Relaxed structures from a DFT study of InGaZnO4 (R3m) with As on 11.1% of the Zn sites (1.4×10²¹ cm⁻³); crystal with Ga and Zn in separate layers, periodic array of neutral dopants, at the undoped r2SCAN lattice

They can include metastable forms, forms that only their symmetry keeps from distorting, and reference structures, such as a clean host or a free molecule. Many lattices were held, and may come from another functional.

A doped cell (1 As, 9 Ga, 9 In, 36 O and 8 Zn atoms), relaxed in r2SCAN on the undoped crystal's lattice:
63
Lattice="-4.966 8.6013 0 9.932 0 0 4.966 -0.9557 -8.5883" pbc="T T T"
Zn 9.932 1.917 -8.587
O 4.966 6.455 -8.195
O 8.303 0.916 -8.034
O 11.561 0.916 -8.034
O 4.966 1.01 -8.044
O 3.085 3.797 -7.999
O 6.847 3.797 -7.999
O 9.932 3.821 -8.013
O 1.632 6.706 -8.03
O 8.3 6.706 -8.03
O 4.966 4.716 -6.173
O 3.366 7.596 -6.163
O 6.565 7.596 -6.163
Ga 8.299 0.934 -6.059
Ga 11.565 0.934 -6.059
Ga 4.966 0.983 -6.066
O 3.288 1.895 -6.092
O 6.644 1.895 -6.092
O 9.932 1.924 -6.068
Ga 1.653 6.706 -6.061
Ga 8.279 6.706 -6.061
O 0 7.676 -6.07
Ga 3.256 3.799 -6.042
Ga 6.676 3.799 -6.042
Ga 9.932 3.833 -6.05
O 1.633 4.807 -5.995
O 8.299 4.807 -5.995
Ga 4.966 6.614 -5.989
O 1.652 0.938 -4.111
O 8.28 0.938 -4.111
O 4.966 1.011 -4.114
O 0 3.84 -4.076
O 3.335 3.822 -4.114
O 6.597 3.822 -4.114
O -1.66 6.73 -4.105
O 1.66 6.73 -4.105
O 4.966 6.661 -4.086
In 1.68 4.789 -3.099
In 8.252 4.789 -3.099
In 0 7.716 -3.091
In 3.304 1.922 -3.022
In 6.628 1.922 -3.022
In 9.932 1.921 -3.027
In 4.966 4.769 -2.997
In 3.313 7.659 -3.011
In 6.619 7.659 -3.011
O 3.32 0.012 -1.971
O 6.612 0.012 -1.971
O 9.932 0.012 -1.967
O 1.655 2.902 -1.98
O 4.966 2.872 -1.96
O 8.277 2.902 -1.98
O 3.296 5.742 -1.99
O 6.636 5.742 -1.99
O 0 5.824 -1.955
As 0 5.602 -0.056
Zn 0 0.057 -0.003
Zn 1.701 2.849 -0.01
Zn 8.231 2.849 -0.01
Zn 3.405 5.786 -0.042
Zn 6.527 5.786 -0.042
Zn -1.682 8.588 -0.016
Zn 1.682 8.588 -0.016

A doped cell (1 As, 9 Ga, 9 In, 36 O and 8 Zn atoms), relaxed in r2SCAN on the undoped crystal's lattice:
63
Lattice="-4.966 8.6013 0 9.932 0 0 4.966 -0.9557 -8.5883" pbc="T T T"
Zn 9.96 1.923 -8.571
O 6.521 3.997 -8.2
O 5.079 6.509 -8.199
O 8.276 0.957 -8.058
O 11.535 0.85 -8.017
O 4.966 0.98 -8.05
O 9.825 3.835 -8.027
O 1.679 6.669 -8.038
O 8.335 6.709 -8.027
O 2.75 3.498 -7.826
O 6.639 1.983 -6.204
O 4.882 4.726 -6.174
O 3.392 7.622 -6.199
Ga 11.578 0.904 -6.058
Ga 4.992 0.966 -6.07
Ga 8.301 0.973 -6.086
O 9.952 1.927 -6.082
Ga 9.89 3.837 -6.068
O 8.202 4.772 -6.098
Ga 1.679 6.704 -6.068
Ga 8.295 6.687 -6.06
O 6.597 7.57 -6.096
O 0.024 7.659 -6.073
O 3.314 1.794 -5.964
Ga 3.186 3.727 -6.035
Ga 6.566 3.849 -5.995
Ga 4.975 6.624 -5.985
O 1.576 4.826 -5.918
O 1.64 0.919 -4.094
O 5.041 1 -4.115
O 8.272 0.959 -4.146
O -0.043 3.844 -4.085
O 3.349 3.795 -4.116
O 6.589 3.836 -4.086
O 4.985 6.648 -4.079
O -1.604 6.683 -4.094
O 1.709 6.751 -4.118
In 1.7 4.78 -3.158
In 0.048 7.708 -3.103
In 3.325 1.899 -3.045
In 6.646 1.925 -3.001
In 9.943 1.915 -3.041
In 4.967 4.765 -2.965
In 8.266 4.78 -3.046
In 6.647 7.643 -3.012
In 3.344 7.664 -3.027
O 3.361 -0.008 -1.977
O 6.659 0.011 -1.988
O 9.951 0.007 -1.971
O 1.669 2.903 -2.003
O 4.974 2.859 -1.951
O 8.298 2.885 -1.97
O 3.303 5.737 -2.006
O 6.661 5.741 -1.963
O 0.155 5.82 -1.943
As -0.06 5.695 -0.1
Zn 3.326 5.803 -0.06
Zn 0.044 0.023 -0.007
Zn 3.318 0.004 -0.011
Zn 8.219 2.782 -0.008
Zn 1.659 2.862 -0.041
Zn 6.531 5.726 -0.007
Zn 1.739 8.578 -0.046

A doped cell at another concentration (Ga4In4Zn3AsO16), relaxed in r2SCAN on the undoped crystal's lattice:
{"group": "R3m", "cell": {"a": 6.621, "c": 25.765}, "sites": [["As", "3a", 0, 0, 0.0008], ["Ga", "3a", 0, 0, 0.5701], ["Ga", "9b", 0.1683, 0.3367, 0.9013], ["In", "3a", 0, 0, 0.7839], ["In", "9b", 0.1687, 0.3375, 0.12], ["O", "3a", 0, 0, 0.0766], ["O", "3a", 0, 0, 0.4948], ["O", "3a", 0, 0, 0.6467], ["O", "3a", 0, 0, 0.9067], ["O", "9b", 0.0003, 0.5001, 0.9041], ["O", "9b", 0.0009, 0.5004, 0.4932], ["O", "9b", 0.0021, 0.5011, 0.0779], ["O", "9b", 0.1736, 0.3473, 0.9798], ["Zn", "9b", 0.1688, 0.3376, 0.3358]]}

A doped cell at another concentration (1 As, 4 Ga, 4 In, 16 O and 3 Zn atoms), relaxed in r2SCAN on the undoped crystal's lattice:
28
Lattice="-3.3106 5.7342 0 6.6213 0 0 0 -3.8228 -8.5883" pbc="T T T"
Zn 3.315 1.823 -8.568
O -1.388 1.033 -8.186
O 1.397 1.032 -8.188
O 0.005 -1.957 -8.065
O 3.315 -0.972 -7.809
O 3.315 1.816 -6.3
Ga 0.004 -1.951 -6.085
O 0.006 2.093 -6.144
Ga 3.315 -1.681 -6.045
O 1.541 -0.874 -5.988
O 5.089 -0.874 -5.987
Ga -1.588 1.008 -6.004
Ga 1.598 1.008 -6.003
O 1.662 0.971 -4.068
O 4.97 0.971 -4.069
O 3.315 3.682 -4.134
O 0.005 3.865 -4.102
In 1.613 -1.011 -3.102
In 5.018 -1.011 -3.101
In 0.005 1.902 -2.98
In 3.316 1.87 -2.985
O 0.004 -0.069 -1.956
O -1.657 2.835 -1.97
O 1.666 2.836 -1.97
O 3.314 -0.159 -1.9
As 3.316 0.164 -0.085
Zn -1.59 2.872 -0.032
Zn 1.6 2.871 -0.033

A doped cell (1 As, 9 Ga, 9 In, 36 O and 8 Zn atoms), relaxed in r2SCAN on the undoped crystal's lattice:
63
Lattice="-4.966 8.6013 0 9.932 0 0 4.966 -0.9557 -8.5883" pbc="T T T"
Zn 9.932 1.873 -8.554
Zn 1.658 4.804 -8.584
Zn 8.274 4.804 -8.584
O 3.518 3.833 -8.193
O 6.414 3.833 -8.193
O 9.932 3.832 -8.062
O 4.966 0.897 -8.04
O 8.208 1.039 -8.028
O 11.656 1.039 -8.028
O 1.678 6.708 -8.034
O 8.254 6.708 -8.034
O 4.966 7.377 -7.799
O 1.714 4.74 -6.194
O 8.218 4.74 -6.194
O 4.966 4.893 -6.177
Ga 4.966 0.959 -6.075
Ga 8.238 0.987 -6.069
Ga 11.625 0.987 -6.069
O 9.932 1.895 -6.102
O 3.349 1.987 -6.125
O 6.583 1.987 -6.125
Ga 9.932 3.802 -6.095
Ga 1.643 6.679 -6.06
Ga 8.288 6.679 -6.06
O 0 7.637 -6.053
Ga 3.372 3.861 -5.996
Ga 6.56 3.861 -5.996
Ga 4.966 6.855 -6.01
O 3.212 7.691 -5.906
O 6.72 7.691 -5.906
O 0 3.848 -4.156
O 1.685 1.007 -4.111
O 4.966 0.961 -4.127
O 8.247 1.007 -4.111
O 3.372 3.839 -4.087
O 6.56 3.839 -4.087
O -1.603 6.603 -4.083
O 1.603 6.603 -4.083
O 4.966 6.675 -4.085
In 9.932 1.902 -3.075
In 1.688 4.727 -3.058
In 8.244 4.727 -3.058
In 0 7.646 -3.09
In 3.295 7.646 -3.085
In 6.637 7.646 -3.085
In 3.329 1.903 -3.017
In 6.603 1.903 -3.017
In 4.966 4.796 -2.922
O 3.328 -0.039 -1.994
O 6.604 -0.039 -1.994
O 9.932 -0.012 -2.014
O 1.649 2.852 -2.003
O 8.283 2.852 -2.003
O 3.277 5.742 -1.954
O 6.655 5.742 -1.954
O 4.966 2.846 -1.941
O 0 5.555 -1.902
Zn -1.6 2.82 -0.052
Zn 1.6 2.82 -0.052
As 0 5.827 -0.079
Zn 4.966 8.561 -0.053
Zn 3.28 0.083 -0.032
Zn 6.652 0.083 -0.032
